## amorphous ternary oxide containing indium and zinc in a mole ratio of 2 to 1, In atom (bonded to 5 O; 3.33 Å from the defect) at an O vacancy holding one H (charge -1; as H on metal; the missing O was bonded to 3 In; nearest metals In at 2.0 Å, In at 2.0 Å, In at 2.2 Å, In at 3.3 Å and In at 3.8 Å)
r2SCAN results
remark: not checked against measurements; a learned potential made the glass; the structure isn't a minimum in HSE06; it may ionize in a larger cell; metals trap two of the electrons, and in HSE06 such forms are almost never as stable as charge +1; includes a lasting rearrangement of the glass; without the cell's charged background, about 0.2 eV higher per unit of positive charge; with the core hole its sign may differ
initial-state In 1s core-level shift (CLS) from the mean In binding energy in the defect-free film: 0.51 eV
initial-state In 1s core-level binding energy shift relative to the same atom in the defect-free structure: 0.21 eV

## α-cristobalite SiO<sub>2</sub>(101) with 4.9 NH<sub>2</sub>/nm², reaction N-H* + Si2Cl6 → N-Si(SiCl3)Cl2* + HCl (first ligand exchange; SiCl3 = trichlorosilyl), A = 1.63 nm² per surface cell
transition-state theory on ωB97M-V//r2SCAN+rVV10 results
remark: r2SCAN+rVV10 missed its lab check on barriers; a higher saddle may lie on the way; the products lie above the transition state; the surface is metastable, as it has a lower form
lg(r/s⁻¹) per free surface site, gas → TS, 1 Torr, 200 °C: 3.7
lg(r/s⁻¹) per free surface site, gas → TS, 1 Torr, 300 °C: 2.8
lg(r/s⁻¹) per free surface site, gas → TS, 1 Torr, 400 °C: 2.2
log10(k/s⁻¹) from the adsorbed state at 100 °C: 7.2
log10(k/s⁻¹) from the adsorbed state at 200 °C: 8.4
log10(k/s⁻¹) from the adsorbed state at 300 °C: 9.2

## a-HfO<sub>2</sub> slab with 6.7 surface OH per nm², reaction O-H* + BCl3 → O-BCl2* + HCl, A = 1.19 nm² per cell
rev-vdW-DF2//r2SCAN+rVV10 results
remark: not checked against measurements; one patch of a glass that a learned potential made
E(separated products) − E(separated reactants): -0.91 eV

## ruthenium in P6<sub>3</sub>/mmc, freestanding (0001) thin film (t = 0.64 nm), 3 atomic layers thick, top surface covered by an ordered nitrogen overlayer at 7.9 atoms nm⁻²
r2SCAN results
N height above the topmost atom of the film: 1.07 Å
d<sub>min</sub>(N_ads–Ru): 1.89 Å

## clean amorphous InGaZnO<sub>4</sub>, O atom (in HO2; bonded to O, and to Zn of the surface; accepting an H bond from O) of reacted H2O2 (split into HO2 (on Zn) and H (on O)), at a coverage of 0.86/nm²
r2SCAN on r2SCAN+rVV10 geometries results
remark: one small patch, and a learned potential made the glass; other products may be lower
Q<sub>Bader</sub> of O (ground state): -0.61 e

## the reaction Mo(CH2CCH2)Cp(CO)2* → MoCp(CO)2* + CH2CCH2* on Mo(321)
rev-vdW-DF2 results
remark: the barrier may be too low, as DFT didn't follow the whole path
molybdenum-carbon distance in the activated complex (bond being broken): 3.68 Å
modulus of the imaginary harmonic frequency of the transition structure on a rigid slab: 142 1/cm
net atomic Bader charges summed over the adsorbate in the transition state: -3.56 e
zero-point energy correction to the forward activation energy: -0.10 eV

## threefold-coordinated N with a dangling bond (bonded to three Ga) near the Al<sub>2</sub>O<sub>3</sub>/GaN(0001) interface, 1.0 Å into the GaN from interface 2, the N face, (000-1), of GaN against Al2O3, total charge 0, reaction: N• + H2 → N-H + H
HSE06 results
remark: one path at one site in one model; the start is hardly a minimum; not checked against measurements
E<sub>a</sub> (forward): 0.00 eV
ΔE = E<sub>final</sub> − E<sub>initial</sub>: -0.55 eV

## an isolated pair of neutral Tc and Ir atoms, lowest electronic state found, the interaction energy over the bare nuclei's repulsion
scalar-relativistic r2SCAN results
remark: not checked against measurements; r2SCAN's free Tc atom has a configuration that isn't the lowest in CCSD(T); lacks spin-orbit coupling, which matters here
screening function at an interatomic distance of 1.8 Å: -4.04e-05
screening function at an interatomic distance of 2 Å: -0.000144

## one H2 molecule on free-standing monolayer h-BN with a ten-atom hole (two fused rings) whose 8 rim atoms each carry one H, the relaxed defect's two sides differ, and one is called the upper
RPBE-D3(0) on r2SCAN+rVV10 geometries results
remark: r2SCAN+rVV10 missed its lab check on the few such cases measured; partly strain, at r2SCAN+rVV10's lattice constant; only a gas that has settled in a well meets a barrier
ΔE (free gas → permeation TS): -0.062 eV

## gaseous Al2(dmae)2(Me)4 in the saturated vapor over solid Al2(dmae)2(Me)4, molecular crystal, space group Pccn, 4 formula units per primitive cell, hypothetical packing copied from the In analogue
rev-vdW-DF2 results
remark: this method missed its lab check on differences between like compounds; melting and decomposition are ignored; this method overstates metal-organics' vapor pressures, on average over tenfold; this functional's sublimation energies depend on the pseudopotentials
y<sub>i</sub> at T<sub>sat</sub>(1 Torr): 0.99

## LuAgSi in P-62m
r2SCAN results
cell length a: 6.907 Å
c-axis lattice parameter: 4.108 Å
expt.: a = 6.923, c = 4.11 Å

## H–Si(100)(2×1) with one Si–H bond per dimer atom, S atom (in O2S; bonded to 2 O, and to Si of the surface) of reacted SO2 (inserted into a surface Si-Si bond), at a coverage of 0.85/nm²
PBEsol ΔSCF on r2SCAN+rVV10 geometries results
remark: not checked against measurements; other products may be lower; less sure, as electrons probably drifted into a level that the hole pulls down
S 2p3/2 chemical shift referenced to the sulfur atom bonded to 2 O in the free SO<sub>2</sub> molecule: -4.69 eV

## Hf(OMe)4 adsorbed on bare Co(0001), undissociated, 0.68 molecules/nm²
vdW-DF2 results
closest bonding distance of adsorbate Hf to surface Co: 2.68 Å

## the reaction CH2* → CH* + H* on Pt(111)
harmonic transition-state theory on r2SCAN+rVV10//rev-vdW-DF2 results
remark: the same calculation in rev-vdW-DF2 missed its lab check on barriers
log10(k<sub>f</sub>/s⁻¹) at 200 °C: 13.0
log10(k<sub>f</sub>/s⁻¹) at 300 °C: 13.1
log10(k<sub>f</sub>/s⁻¹) at 400 °C: 13.1
log10 of the backward rate constant in site⁻¹ s⁻¹ at 300 °C and unit coverages: 5.3

## SrHgSn in P6<sub>3</sub>mc, DFT-r2SCAN optimised crystal structure
r2SCAN+SOC + Boltzmann transport with a constant mean free path results
remark: the same calculation in r2SCAN missed its lab check; its Fermi surface is small, so slight doping could change this greatly
apparent charge-carrier density from the modulus of the mean Hall constant at 295 K: 0.0806 ×10²² cm⁻³
Hall mobility per nm of mean free path at 295 K: 4.77 cm²/Vs

## gaseous Pt(NH2NH)(acac), acac: acetylacetonate
ωB97X-D3(BJ) results
total dipole moment: 2.47 D